SbTaCl8 (Cmmm) was studied in PBE+D3(BJ), where its electron effective mass equals 0.56 electron masses.
ReSTe (P-6m2) was studied in r2SCAN+D3(BJ), where its density of states within about 0.2 eV of the Fermi level equals 0.808 states/eV per atom.
Within PBE+D3(BJ)+U, 2H-CuAlO2 (P63/mmc) (remark: without LO-TO splitting) is found to have a highest zone-center phonon of 835 cm⁻¹. When CuAlO2 (rhombohedral delafossite, R-3m) is measured, the highest zone-centre phonon is 767.2 cm⁻¹ (Raman spectroscopy).
Within DFT (r2SCAN), NbTaO5 (Cm) (-2.25% biaxial strain in the (001) plane, other dimensions held) (remark: doubtful) is found to have an energy relative to the unstrained cell of 18.21 meV/atom.
Al5NbTi2 (Pmm2) (-2% biaxial strain in the (100) plane) was studied in DFT (LDA), where its density of states within about 0.2 eV of the Fermi level equals 0.482 states/eV per atom.
NiPtMnFe (P2/m) was studied in DFT-PBE (remark: not the ground state), where its magnetic moment equals 1.44 μB per atom.
GeSi6C (Pm) (+0.8% uniaxial strain along [010]) was studied in DFT-PBEsol, where its density of states within about 0.2 eV of the Fermi level equals 0.095 states/eV per atom, its energy relative to the unstrained cell equals 0.410 meV/atom and its uniaxial stress, positive in tension equals 1.133 GPa.
Within DFT-PBE, Sc2InN3 (P-3m1) is found to have an elastic constant C33 of 364.6 GPa, an elastic constant C44 of 92.05 GPa, a Poisson's ratio (Hill average) of 0.244, a longitudinal speed of sound in a polycrystal of 7.727 km/s, a transverse speed of sound in a polycrystal of 4.494 km/s and an elastic Debye temperature of 647.7 K.
Within PBE+D3(BJ), TlAuCl4 (C2/m) is found to have a density of 5.720 g/cm³, a mean distance to the nearest neighbour of 2.635 Å, a lattice constant a of 11.63 Å, a lattice constant b of 3.923 Å, a lattice constant c of 7.010 Å and a β of the conventional cell of 99.74 °.
Li3NbS4 (P-43m) (+0.75% biaxial strain in the (001) plane) was studied in DFT-PBEsol, where its volume equals 27.5 Å³ per atom.
Within DFT-PBE, TiZrBiLiO6 (Cm) is found to have a volume of 15.1 Å³ per atom.
Within rev-vdW-DF2, Mo2SeTe3 (P3m1) (-1% biaxial strain in the (0001) plane) is found to have an energy relative to the unstrained cell of 2.641 meV/atom and a mean in-plane stress, positive in tension of -1.718 GPa.
gallium antimonide (P63/mmc) was studied in DFT-PBE, where its formation energy equals 0.06 eV per atom. Measurements on GaSb (F-43m) find a formation enthalpy of -41.86 kJ/mol (298 K).
CSi2 (C2/m) (-0.8% biaxial strain in the (100) plane) was studied in MEAM (force field), where its volume equals 13.1 Å³ per atom.
scandium oxysulfide (P63/mmc) (+1.5% uniaxial strain along [1-100]) was studied in DFT-PBE, where its electron effective mass equals 0.81 electron masses.
fluorite-type cobalt disilicide (Fm-3m) (+2.4% uniaxial strain along [111]) was studied in DFT-PBE, where its volume equals 13.0 Å³ per atom. When unstrained CoSi2 (Fm-3m) is measured, the volume is 12.87 Å³/atom (diffraction).